Computed values

formula & space group & case & functional & remark & result & expt. \\
\hline
Al2PAs & R3m & +3.6% biaxial strain in the (0001) plane, other dimensions held & PBEsol & without LO-TO splitting & ω_max(Γ) 393 cm⁻¹ & - \\
CdI2 & - & sheet & PBEsol & - & EA 3.85 eV & - \\
3R-molybdenum(IV) sulfide & - & - & PBE+D2 & - & mean high-frequency relative permittivity 13.09 & MoS2 (2H, P63/mmc): electronic permittivity = 6.25 (single crystal, along c, 298 K, infrared reflectance) \\
Cd2SSe & P3m1 & uniaxial [0001] strain of +0.5% & MACE-MPA-0+D3(BJ) (machine-learned potential) & - & min. optical phonon freq. at Γ (imag. as negative) 33.39 cm⁻¹ & - \\
TiMoS3Se & P3m1 & - & LDA & doubtful: it includes the strain energy of another functional's geometry & E_form -1.10 eV per atom & - \\
CoAuSb4 & C2/m & on the lattice of CoAuBi4 & rev-vdW-DF2 & - & calculated E_gap 0.00 eV & - \\
WMo & Cmmm & - & AM05 & - & atomic volume 15.5 A^3/atom & - \\
MnSiN2 & Pna21 & - & PBEsol & - & unit-cell edge length a 5.166 Å; cell parameter along the b axis 6.340 Å; unit-cell edge length c 5.080 Å; density 4.433 g/cc; avg. NN distance rNN 1.819 Å & a = 5.268, b = 6.513, c = 5.074 Å (293 K, powder XRD, on the paper's own axes), density = 4.22 g/cm³ (β-NaFeO2 type, directly measured, not X-ray) \\
WNBr & - & 2D form & PBE & doubtful & work function 5.19 eV & - \\
AlB5P6 & Cm & uniaxial [100] strain of +1.6% & PBE & - & electron effective mass m* 0.34 m₀ & - \\
zirconium(IV) molybdate & - & 2D form, biaxial in-plane strain ε = +2% & PBE+D2 & - & EA 5.45 eV & - \\
B20 cobalt monosilicide & P213 & - & GFN1-xTB (tight binding) & without LO-TO splitting & ω_max(Γ) 410 cm⁻¹ & highest zone-centre phonon = 420 cm⁻¹ (single crystal, infrared reflectivity) \\